r2SCAN meta-GGA run on Cl2Fe, two-dimensional structure finished: enthalpy of formation = -1.0 eV atom⁻¹
DFT (PBE) run on ordered AlAs0.5Sb0.5 (R3m), (10-10)-plane biaxial strain: +2.4% finished: strain energy E_s = 10.91 meV per atom, average of the two in-plane principal stresses (tension taken as positive) = 2.640 GPa
PBE+D3(BJ) run on AsBrW (P-6m2), under 3 GPa finished: V/N = 18 Å^3/atom
DFT (PBEsol) run on NiAs-type NiBi (P63/mmc) finished: resistivity–mean free path product in the basal plane = 7.995 10⁻¹⁶ Ω m², ρλ product along [001] = 10.68 10⁻¹⁶ Ω m²
DFT (PBEsol) run on ordered Mg0.5Cd0.5Te (R3m) finished: V/N = 34 Å^3/atom
r2SCAN meta-GGA run on CdZnS2 (Cm) finished: V/N = 22 Å^3/atom
PBE+D3(BJ) run on Ag3AuCu2Sn2 (Amm2) finished: electronic DOS in a window of about ±0.2 eV centered on the Fermi energy = 0.269 states/eV per atom
PBEsol+D3(BJ) run on AlBP2 (P-6m2), at 1.5 GPa finished: V/N = 14 Å^3/atom
SCAN run on alpha-GeTe (R3m) finished: V/N = 26 Å^3/atom; vs experiment: GeTe (Fm-3m): volume = 27.16 Å³/atom (diffraction)
HSE06 hybrid DFT run on zinc blende Si0.5Ge0.5 finished: computed lowest direct band-gap energy E_dir = 2.511 eV
DFT (PBEsol) run on La4CuAlO8 (C2/m) finished: unit-cell parameter a = 12.49 Å, b lattice parameter = 5.344 Å, unit-cell edge length c = 5.602 Å, calculated density = 6.877 g cm⁻³, average nearest-neighbor distance = 2.088 Å, β (conventional cell) = 90.38 °
HSE06@PBE run on CsKSn2Br6 (P4/mmm), on the lattice of CsKSn2I6 finished: computed bandgap = 1.8 eV
DFT (PBE) run on ordered BaZr0.5Ti0.5O3 (P4/mmm) finished: directionally averaged hole effective mass (harmonic mean) = 1.210 m_0
DFT-LDA run on Co2MnRuSn2 (P-3m1) finished: electronic DOS in a window of about ±0.2 eV centered on the Fermi energy = 0.498 states/eV per atom, degree of spin polarisation around E_F = 49.94 %, largest local magnetic moment (spin contribution) = 3.256 Bohr magnetons
DFT (PBEsol) run on CGeSi3 (Cm), (001)-plane biaxial strain: +1% finished: unit-cell parameter a = 18.76 Å, b lattice parameter = 3.582 Å, unit-cell edge length c = 5.061 Å, calculated density = 3.430 g cm⁻³, average nearest-neighbor distance = 2.073 Å, smallest first-neighbour distance of silicon = 1.898 Å
DFT-LDA run on Bi2GeSb2Te7 (P3m1), (0001)-plane biaxial strain: +0.5% (remark: doubtful: the gap is so narrow that the bands may be inverted) finished: CBM effective mass = 0.10 m_0